First-principles data

Task: estimate the MACE-MPA-0 (machine-learned potential) result for ScHfCoZn (P4mm).
Answer: Voigt–Reuss–Hill shear modulus 44.34 GPa, Young's modulus (Voigt–Reuss–Hill average) 114.3 GPa, elastic stiffness constant C11 144.7 GPa, elastic stiffness constant C12 61.32 GPa, elastic stiffness constant C13 66.37 GPa and elastic stiffness constant C33 136.9 GPa

Q: What does MACE-MPA-0 (machine-learned potential) give for N3Sb (R3)?
A: The Voigt–Reuss–Hill shear modulus is 13.39 GPa, the Young's modulus (Voigt–Reuss–Hill average) is 38.07 GPa, the elastic stiffness constant C11 is 86.89 GPa, the elastic stiffness constant C12 is 75.04 GPa, the elastic stiffness constant C13 is 70.15 GPa and the elastic stiffness constant C33 is 141.3 GPa.

Q: What does PBEsol give for F3HgNa (R3c)?
A: The Voigt–Reuss–Hill shear modulus is 14.33 GPa, the Young's modulus (Voigt–Reuss–Hill average) is 38.91 GPa, the elastic stiffness constant C11 is 75.26 GPa, the elastic stiffness constant C12 is 47.14 GPa and the elastic stiffness constant C13 is 35.63 GPa.

Q: What does PET-OMAD-S (machine-learned potential) give for AgAl3Au2Ca3 (P-62m)?
A: The Voigt–Reuss–Hill shear modulus is 29.36 GPa, the Young's modulus (Voigt–Reuss–Hill average) is 76.64 GPa, the elastic stiffness constant C11 is 98.08 GPa, the elastic stiffness constant C12 is 42.96 GPa, the elastic stiffness constant C13 is 52.65 GPa and the elastic stiffness constant C33 is 98.50 GPa.

Q: What does r²SCAN give for Ga2PSb (Pmc2_1) (keeping the Ga2AsP lattice)?
A: The Voigt–Reuss–Hill shear modulus is 45.53 GPa, the Young's modulus (Voigt–Reuss–Hill average) is 120.3 GPa, the Poisson's ratio (Voigt–Reuss–Hill average) is 0.322, the polycrystalline longitudinal sound velocity is 5.533 km s⁻¹ and the aggregate shear-wave velocity VS is 2.838 km s⁻¹.

Q: What does PET-OMat-S (machine-learned potential) give for Co5Pd (P-3m1)?
A: The Voigt–Reuss–Hill shear modulus is 90.98 GPa, the Young's modulus (Voigt–Reuss–Hill average) is 233.2 GPa, the elastic stiffness constant C11 is 333.8 GPa, the elastic stiffness constant C12 is 122.6 GPa, the elastic stiffness constant C13 is 86.81 GPa and the elastic stiffness constant C33 is 340.0 GPa.

Task: estimate the PET-OMat-S (machine-learned potential) result for Cr6FePd5 (Immm).
Answer: Voigt–Reuss–Hill shear modulus 75.44 GPa, Young's modulus (Voigt–Reuss–Hill average) 194.3 GPa, Poisson's ratio (Voigt–Reuss–Hill average) 0.287, polycrystalline longitudinal sound velocity 5.341 km s⁻¹, aggregate shear-wave velocity VS 2.917 km s⁻¹ and Debye temperature (elastic) 401.4 K

Q: What does PET-OMAD-S (machine-learned potential) give for BaMgTe2 (P4/mmm)?
A: The Voigt–Reuss–Hill shear modulus is 19.10 GPa, the Young's modulus (Voigt–Reuss–Hill average) is 49.29 GPa, the elastic stiffness constant C11 is 65.63 GPa, the elastic stiffness constant C12 is 38.20 GPa, the elastic stiffness constant C13 is 14.10 GPa and the elastic stiffness constant C33 is 88.12 GPa.

Task: estimate the CHGNet 0.3.0 (machine-learned potential) result for Tl2FeFCl3 (Immm) (remark: not the ground state).
Answer: Voigt–Reuss–Hill shear modulus 4.71 GPa, Young's modulus (Voigt–Reuss–Hill average) 12.78 GPa, Poisson's ratio (Voigt–Reuss–Hill average) 0.356, polycrystalline longitudinal sound velocity 1.986 km s⁻¹, aggregate shear-wave velocity VS 0.940 km s⁻¹ and Debye temperature (elastic) 106.0 K

Q: What does SevenNet-0 (machine-learned potential) give for MgPt6Ta (P4/mmm)?
A: The Voigt–Reuss–Hill shear modulus is 49.13 GPa, the Young's modulus (Voigt–Reuss–Hill average) is 135.7 GPa, the elastic stiffness constant C11 is 242.4 GPa, the elastic stiffness constant C12 is 160.8 GPa, the elastic stiffness constant C13 is 165.0 GPa and the elastic stiffness constant C33 is 248.9 GPa.

Task: estimate the PBEsol result for BaH6Si (Fm-3m).
Answer: Voigt–Reuss–Hill shear modulus 10.16 GPa, Young's modulus (Voigt–Reuss–Hill average) 26.97 GPa, elastic stiffness constant C11 64.53 GPa, elastic stiffness constant C12 6.77 GPa and elastic stiffness constant C44 4.13 GPa

Task: estimate the PET-OMat-S (machine-learned potential) result for MgNiO3Pt3S5 (Cm).
Answer: Voigt–Reuss–Hill shear modulus 32.48 GPa, Young's modulus (Voigt–Reuss–Hill average) 83.02 GPa, Poisson's ratio (Voigt–Reuss–Hill average) 0.278, polycrystalline longitudinal sound velocity 4.055 km s⁻¹, aggregate shear-wave velocity VS 2.248 km s⁻¹ and Debye temperature (elastic) 287.6 K

Task: estimate the SevenNet-0 (machine-learned potential) result for Ag2Ca3Co2N2Sr (Fmmm).
Answer: Voigt–Reuss–Hill shear modulus 27.46 GPa, Young's modulus (Voigt–Reuss–Hill average) 72.26 GPa, Poisson's ratio (Voigt–Reuss–Hill average) 0.316, polycrystalline longitudinal sound velocity 4.593 km s⁻¹, aggregate shear-wave velocity VS 2.384 km s⁻¹ and Debye temperature (elastic) 294.8 K

Q: What does MACE-MPA-0 (machine-learned potential) give for BaMnWO6 (P312)?
A: The Voigt–Reuss–Hill shear modulus is 36.20 GPa, the Young's modulus (Voigt–Reuss–Hill average) is 95.61 GPa, the elastic stiffness constant C11 is 181.4 GPa, the elastic stiffness constant C12 is 83.16 GPa, the elastic stiffness constant C13 is 45.19 GPa and the elastic stiffness constant C33 is 120.0 GPa.

Q: What does SevenNet-0 (machine-learned potential) give for CaIn (Pm-3m)?
A: The Voigt–Reuss–Hill shear modulus is 10.45 GPa, the Young's modulus (Voigt–Reuss–Hill average) is 28.55 GPa, the elastic stiffness constant C11 is 42.77 GPa, the elastic stiffness constant C12 is 31.64 GPa, the elastic stiffness constant C44 is 15.92 GPa and the Poisson's ratio (Voigt–Reuss–Hill average) is 0.365.

Task: estimate the MACE-MPA-0 (machine-learned potential) result for Co4Ag3Al (Cm).
Answer: Voigt–Reuss–Hill shear modulus 38.51 GPa, Young's modulus (Voigt–Reuss–Hill average) 103.9 GPa, Poisson's ratio (Voigt–Reuss–Hill average) 0.349, polycrystalline longitudinal sound velocity 4.366 km s⁻¹, aggregate shear-wave velocity VS 2.104 km s⁻¹ and Debye temperature (elastic) 292.2 K

Task: estimate the MACE-MPA-0 (machine-learned potential) result for Fe2Pd3Rh2 (R3m).
Answer: Voigt–Reuss–Hill shear modulus 76.66 GPa, Young's modulus (Voigt–Reuss–Hill average) 200.8 GPa, elastic stiffness constant C11 298.1 GPa, elastic stiffness constant C12 118.6 GPa, elastic stiffness constant C13 108.5 GPa and elastic stiffness constant C33 315.4 GPa

Task: estimate the rVV10 result for NiO2 (P63mc).
Answer: Voigt–Reuss–Hill shear modulus 44.96 GPa, Young's modulus (Voigt–Reuss–Hill average) 113.7 GPa, elastic stiffness constant C11 335.7 GPa, elastic stiffness constant C12 87.59 GPa and elastic stiffness constant C13 25.71 GPa

Q: What does PET-MAD-S 1.6 (machine-learned potential) give for Nb8V (I4/mmm)?
A: The Voigt–Reuss–Hill shear modulus is 15.45 GPa, the Young's modulus (Voigt–Reuss–Hill average) is 44.41 GPa, the elastic stiffness constant C11 is 165.0 GPa, the elastic stiffness constant C12 is 95.06 GPa, the elastic stiffness constant C13 is 94.67 GPa and the elastic stiffness constant C33 is 164.9 GPa.

Task: estimate the r²SCAN result for Ti4C2TeSe (P-6m2) (on the lattice of Zr4C2TeSe).
Answer: Voigt–Reuss–Hill shear modulus 47.97 GPa, Young's modulus (Voigt–Reuss–Hill average) 109.4 GPa, elastic stiffness constant C11 149.6 GPa, elastic stiffness constant C12 37.18 GPa, elastic stiffness constant C13 2.15 GPa and elastic stiffness constant C33 95.72 GPa

Task: estimate the rev-vdW-DF2 result for SSeSn (P2) (remark: doubtful: it relaxed to a cell whose proportions differ from the given one's by over 8%).
Answer: Voigt–Reuss–Hill shear modulus 9.99 GPa, Young's modulus (Voigt–Reuss–Hill average) 26.25 GPa and Poisson's ratio (Voigt–Reuss–Hill average) 0.314

In experiments on Fe3B (amorphous), the Young's modulus is 175.5 GPa (293 K).
Q: What does MACE-MPA-0 (machine-learned potential) give for Fe3B (I-42m)?
A: The Voigt–Reuss–Hill shear modulus is 104.1 GPa, the Young's modulus (Voigt–Reuss–Hill average) is 265.8 GPa, the elastic stiffness constant C11 is 289.8 GPa, the elastic stiffness constant C12 is 183.1 GPa, the elastic stiffness constant C13 is 116.8 GPa and the elastic stiffness constant C33 is 371.7 GPa.

Task: estimate the PBEsol result for SnTi5 (Cmmm).
Answer: Voigt–Reuss–Hill shear modulus 53.92 GPa, Young's modulus (Voigt–Reuss–Hill average) 140.6 GPa, Poisson's ratio (Voigt–Reuss–Hill average) 0.304, polycrystalline longitudinal sound velocity 5.767 km s⁻¹, aggregate shear-wave velocity VS 3.063 km s⁻¹ and Debye temperature (elastic) 394.5 K

Task: estimate the SevenNet-l3i5 (machine-learned potential) result for C2NbSi (P3m1).
Answer: Voigt–Reuss–Hill shear modulus 61.35 GPa, Young's modulus (Voigt–Reuss–Hill average) 165.5 GPa, elastic stiffness constant C11 285.9 GPa, elastic stiffness constant C12 117.9 GPa, elastic stiffness constant C13 130.5 GPa and elastic stiffness constant C33 318.4 GPa

Task: estimate the PET-OMat-S (machine-learned potential) result for MnPt6Sc4Ti (P-3m1).
Answer: Voigt–Reuss–Hill shear modulus 71.12 GPa, Young's modulus (Voigt–Reuss–Hill average) 182.5 GPa, elastic stiffness constant C11 267.3 GPa, elastic stiffness constant C12 71.90 GPa, elastic stiffness constant C13 75.78 GPa and elastic stiffness constant C33 278.6 GPa

Experimentally, BaSnO3 (Pm-3m) has a Young's modulus of 244 GPa (powder, ultrasonic pulse-echo). Experimentally, BaSnO3 (cubic, Pm-3m) has a shear modulus of 99.9 GPa (ceramic, 298 K, about 95% dense).
Task: estimate the SevenNet-0 (machine-learned potential) result for BaSnO3 (R-3m).
Answer: Voigt–Reuss–Hill shear modulus 34.45 GPa, Young's modulus (Voigt–Reuss–Hill average) 91.86 GPa, elastic stiffness constant C11 150.5 GPa, elastic stiffness constant C12 57.42 GPa, elastic stiffness constant C13 51.16 GPa and elastic stiffness constant C33 211.6 GPa

Q: What does PET-OMAD-S (machine-learned potential) give for Be2CdHgSe4 (I-42m)?
A: The Voigt–Reuss–Hill shear modulus is 26.41 GPa, the Young's modulus (Voigt–Reuss–Hill average) is 69.38 GPa, the elastic stiffness constant C11 is 80.85 GPa, the elastic stiffness constant C12 is 47.31 GPa, the elastic stiffness constant C13 is 52.41 GPa and the elastic stiffness constant C33 is 95.74 GPa.

Q: What does PET-OMat-S (machine-learned potential) give for CoFe (P-3m1)?
A: The Voigt–Reuss–Hill shear modulus is 88.01 GPa, the Young's modulus (Voigt–Reuss–Hill average) is 226.5 GPa, the elastic stiffness constant C11 is 322.5 GPa, the elastic stiffness constant C12 is 121.4 GPa, the elastic stiffness constant C13 is 90.53 GPa and the elastic stiffness constant C33 is 342.2 GPa.

Q: What does PET-OMAD-S (machine-learned potential) give for Ag3Ga (Pm-3m)?
A: The Voigt–Reuss–Hill shear modulus is 22.09 GPa, the Young's modulus (Voigt–Reuss–Hill average) is 61.71 GPa, the elastic stiffness constant C11 is 116.8 GPa, the elastic stiffness constant C12 is 90.76 GPa, the elastic stiffness constant C44 is 31.50 GPa and the Poisson's ratio (Voigt–Reuss–Hill average) is 0.397.

Task: estimate the PET-OMAD-S (machine-learned potential) result for NbPd2Pt5 (I4/mmm).
Answer: Voigt–Reuss–Hill shear modulus 81.26 GPa, Young's modulus (Voigt–Reuss–Hill average) 218.7 GPa, elastic stiffness constant C11 316.3 GPa, elastic stiffness constant C12 195.5 GPa, elastic stiffness constant C13 197.0 GPa and elastic stiffness constant C33 309.5 GPa

Task: estimate the SevenNet-l3i5 (machine-learned potential) result for LuCoGe3 (I4mm).
Answer: Voigt–Reuss–Hill shear modulus 13.57 GPa, Young's modulus (Voigt–Reuss–Hill average) 38.96 GPa, elastic stiffness constant C11 134.3 GPa, elastic stiffness constant C12 88.25 GPa, elastic stiffness constant C13 87.30 GPa and elastic stiffness constant C33 116.1 GPa

Task: estimate the MACE-MPA-0 (machine-learned potential) result for Cu2SiTe3 (Imm2).
Answer: Voigt–Reuss–Hill shear modulus 19.87 GPa, Young's modulus (Voigt–Reuss–Hill average) 52.49 GPa, Poisson's ratio (Voigt–Reuss–Hill average) 0.321, polycrystalline longitudinal sound velocity 3.681 km s⁻¹, aggregate shear-wave velocity VS 1.891 km s⁻¹ and Debye temperature (elastic) 210.7 K